{"formula": "La2Si2O7", "sg": "Fd-3m", "case": "-1.6% uniaxial strain along [001]", "xc": "r2SCAN+rVV10", "remark": "without LO-TO splitting", "highest-frequency Γ mode without LO–TO splitting [cm⁻¹]": 686}
{"formula": "tetragonal RbNaHI", "sg": "P4mm", "xc": "PBE", "remark": "without LO-TO splitting", "highest-frequency Γ mode without LO–TO splitting [cm⁻¹]": 749}
{"formula": "h-ScN", "sg": "P63/mmc", "case": "-2% uniaxial strain along [0001]", "observed": "ScN (Fm-3m): highest zone-centre phonon 340.7 cm⁻¹ (film, spectroscopic ellipsometry)", "xc": "revPBE+D3(BJ)-ATM", "remark": "without LO-TO splitting", "highest-frequency Γ mode without LO–TO splitting [cm⁻¹]": 533}
{"formula": "Te2MoO9", "sg": "Cmmm", "xc": "PET-MAD-S 1.6 (machine-learned potential)", "remark": "without LO-TO splitting", "highest-frequency Γ mode without LO–TO splitting [cm⁻¹]": 936}
{"formula": "Li3CaGaTe4", "sg": "P-43m", "xc": "PBEsol", "remark": "without LO-TO splitting", "highest-frequency Γ mode without LO–TO splitting [cm⁻¹]": 391}
{"formula": "rhombohedral P₂Se₃", "sg": "R3̄m", "xc": "PET-OMat-S+D3(BJ) (machine-learned potential)", "remark": "without LO-TO splitting", "highest-frequency Γ mode without LO–TO splitting [cm⁻¹]": 355}
{"formula": "zincblende HgSe", "sg": "F4̄3m", "case": "under an applied pressure of 1 GPa", "observed": "HgSe (F-43m) at ambient pressure: highest zone-centre phonon 133 cm⁻¹ (90 K, Raman scattering)", "xc": "r2SCAN", "remark": "without LO-TO splitting", "highest-frequency Γ mode without LO–TO splitting [cm⁻¹]": 121}
{"formula": "zincblende NbN", "sg": "F4̄3m", "xc": "SevenNet-0 (machine-learned potential)", "remark": "without LO-TO splitting", "highest-frequency Γ mode without LO–TO splitting [cm⁻¹]": 216}
{"formula": "trigonal Ti₄Mo₂CN", "sg": "P3̄m1", "xc": "PET-MAD-S 1.6 (machine-learned potential)", "remark": "without LO-TO splitting", "highest-frequency Γ mode without LO–TO splitting [cm⁻¹]": 626}
{"formula": "fluorite-type CoSi2", "sg": "Fm-3m", "case": "+1.6% biaxial strain in the (001) plane", "xc": "PET-MAD-S 1.6 (machine-learned potential)", "remark": "without LO-TO splitting", "highest-frequency Γ mode without LO–TO splitting [cm⁻¹]": 334}
{"formula": "rocksalt NaCl", "sg": "Fm3̄m", "observed": "NaCl (Fm-3m): highest zone-centre phonon 164 cm⁻¹ (film, far-infrared transmission)", "xc": "PBE", "remark": "without LO-TO splitting", "highest-frequency Γ mode without LO–TO splitting [cm⁻¹]": 152}
{"formula": "In2AlAs3", "sg": "I-4m2", "case": "-2% uniaxial strain along [110]", "xc": "PBEsol", "remark": "without LO-TO splitting", "highest-frequency Γ mode without LO–TO splitting [cm⁻¹]": 346}